Simulation summary

crystal & space group & system & method & computed E$_g$ (direct) [eV] & measured \\
\hline
β-Sn$_3$N$_4$ & P6$_3$/m & - & HSE06@PBE & 1.298 & Sn3N4 (Fd-3m): band gap = 1.6 eV (powder, soft X-ray absorption and emission spectroscopy) \\
Br3 Li6 N1 & C2/m & - & MS2 & 2.785 & - \\
S1 Se1 Zn2 & P3m1 & (0001)-plane biaxial strain: +3% & HSE06@PBE & 2.499 & - \\
AlN & P63/mmc & - & PBEsol & 5.359 & AlN (F-43m): smallest direct gap = 5.93 eV (film, spectroscopic ellipsometry) \\
S3 Sb1 Tl3 & R3m & applied [0001]–[1$\bar{1}$00] shear of +6.75% & GW (G0W0@PBEsol) & 1.655 & - \\
MgCd3Te4 & P3m1 & - & PBE0@PBE & 2.283 & - \\
Li2NbBiO6 & R3 & +3.6% biaxial strain in the (0001) plane & HSE06@PBE & 2.664 & - \\
NaLi3H4 & Pmmm & - & HSE06@PBE & 4.545 & - \\
Al1 Ga2 S6 Sc1 & R3 & - & PBE & 1.694 & - \\
M'-LuTaO$_4$ & P2/c & - & r²SCAN & 4.897 & - \\
hexagonal ZnSe & - & (10$\bar{1}$0)-plane biaxial strain: -2.4% & r²SCAN & 1.822 & unstrained ZnSe (wurtzite, P63mc): band gap = 2.8 eV (300 K, direct) \\
In1 N2 Sc1 & R3m & - & MS2 & 1.261 & - \\